Computed values

Cd₃MgS₃Se (Pmmm) | BEEF-vdW | volume 21.3 Å^3/atom
As₂BaCu₄ (R3̄m), -0.8% isotropic strain within the (0001) plane | r2SCAN | volume 17.7 Å^3/atom [experimental value: unstrained As2BaCu4 (R-3m): volume 18.09 Å³/atom (diffraction)]
Na2CuF4 (P21/c), +1.2% biaxial strain in the (010) plane | vdW-DF | largest single-site spin moment (m_max) 0.664 Bohr magnetons | E_strain 0.954 meV/atom | average in-plane stress (σ_xx + σ_yy)/2 (tensile > 0) 0.887 GPa
Sn4Si2TeSe (P-6m2) | MS1 | mean density of states in a window of roughly ±0.2 eV centred on E_F 0.388 states/eV per atom